DFT results

According to DFT (r2SCAN), Fe2Rh5Si in P4/mmm has a bulk elastic modulus of 208 GPa.

At the hybrid DFT (HSE06) level, Sr2ZnIrO6 in I4/m shows a calculated electronic band gap of 1.74 eV.

According to DFT (r2SCAN), In2Zr5N3 in R-3m has an electrical resistivity due to phonon scattering at room temperature along the least resistive direction of 60.15 uOhm cm.

According to DFT (r2SCAN), Sc4SbTe3 in I4/mmm has a net magnetization of 0.00 μB/atom.

According to r2SCAN+rVV10, CuAlSnS4 in P4122 (temperature: 300) has a c-axis lattice thermal conductivity at room temperature from the Boltzmann transport equation with r2SCAN of 6.69 W/mK.

According to hybrid DFT (HSE06), Cu3In2GaTe6 in C2 has a net magnetization of 0.00 μB/atom.

At the r2SCAN with the gap of HSE06, with independent particles level, InGa2AlO6 in C2/c shows a max. principal RI (λ = 450 nm) of 1.91.

According to DFT (r2SCAN), Rh3Cu2Sb in P-62m has a shear modulus μ of 80 GPa and a Young's modulus of 213 GPa.

At the DFT (r2SCAN) level, Tb2Rh2Ge in C2/c shows a ρ of 10.00 g/cm^3, a ΔE vs. competing phases of 40 meV per atom and a Fermi-level density of states of 0.61 per eV per atom.

At the r2SCAN, of the electrons alone, at long wavelengths level, KNbAs2O8 in P21/c shows a birefringence of 0.086 and a refractive index n of 1.707.

At the DFT (r2SCAN) level, CaV4O6 in Cmcm shows a net magnetization of 0.00 μB/atom.

At the DFT (r2SCAN) level, SrO2 in I4/mmm shows an atomic volume of 13.9 Å³ per atom. In experiments on it, the volume is 13.76 Å³/atom (diffraction).

At the DFT (r2SCAN) level, the (10-10) facet of YbHg2 in P6/mmm shows a surface energy σ of 0.98 J/m2.

At the r2SCAN+rVV10 level, the (20-25) facet of boron subarsenide (B6As) shows a surface energy σ of 3.16 J/m2.

According to DFT (r2SCAN), TiTa5C5 in C2/m has a net magnetization of 0.00 μB/atom.

At the r2SCAN with the coupling to phonons level, Zr4C2O in C2/m shows a linear specific heat coefficient at the r2SCAN level of 8.13 mJ/(mol K²).

According to Boltzmann equation in r2SCAN+rVV10, chromous orthosilicate in Fddd has an average frequency-normalised phonon broadening at room temperature from r2SCAN including dispersion interactions of 1.2 %.

At the DFT (r2SCAN) level, Ti3ON in R3c shows a phonon-limited resistivity at room temperature along the most conductive direction (r2SCAN) of 65.29 uOhm cm, a ρ_max/ρ_min over crystal directions in r2SCAN of 1.19, a phonon-limited resistivity at 77 K from the Ziman formula (r2SCAN) of 5.22 uOhm cm, a phonon-limited (1/ρ)(dρ/dT) at room temperature from r2SCAN of 0.433 % per K, a r2SCAN Drude scattering time τ at room temperature of 7.0 fs and an intraband plasma energy at the r2SCAN level of 3.10 eV.

At the hybrid DFT (HSE06) level, beta-dizinc pyrophosphate in C2/m shows an ε_inf of 2.92, a lowest Γ-point optical vibrational wavenumber of 63 cm⁻¹ and a max. Gamma-point phonon frequency (incl. LO/TO splitting) of 1237 cm⁻¹.

At the DFT-PBEsol level, clausthalite (lead monoselenide) (temperature: 300) shows a phonon thermal conductivity κ_ph in the best heat-conducting direction at room temperature (Boltzmann transport, PBEsol functional) of 1.90 W/mK, a directionally averaged isotopically pure lattice thermal conductivity κ_lat at room temperature from the Boltzmann transport equation with the PBEsol functional of 1.91 W/mK, a proportion of heat-carrying phonon scattering caused by 4-phonon interactions at room temperature (Peierls-Boltzmann equation, DFT-PBEsol) of 15.9 %, a phonon mean free path at 50% cumulative lattice thermal conductivity at room temperature (BTE, PBEsol) of 5.3 nm, a PBEsol lattice thermal conductivity κ_a at room temperature from the Peierls–Boltzmann equation of 1.90 W/mK and a b-axis lattice thermal conductivity κ_lat at room temperature (PBEsol, phonon BTE) of 1.90 W/mK. As measured, PbSe (Fm-3m) has a thermal conductivity of 1.7 W/(m K) (cubic, single crystal, 300 K).

At the r2SCAN+rVV10 level, CaBi4O9 in Cmc21 shows a net magnetization of 0.00 μB/atom.

According to hybrid DFT (HSE06), ordered Mg0.2Zn0.8Te in I-4 has a calculated lowest direct bandgap of 2.50 eV.

At the r2SCAN+rVV10 level, Al2BiP in I-42d shows a bulk elastic modulus of 66 GPa.

At the r2SCAN's bands fitted to HSE06's (with spin-orbit coupling) level, Ag2HgSiTe4 in I-4 (temperature: 600, bands: hse06, carriers: holes, doping: 19) shows an E_g of the adopted band structure in HSE06 with spin-orbit interaction of 0.93 eV.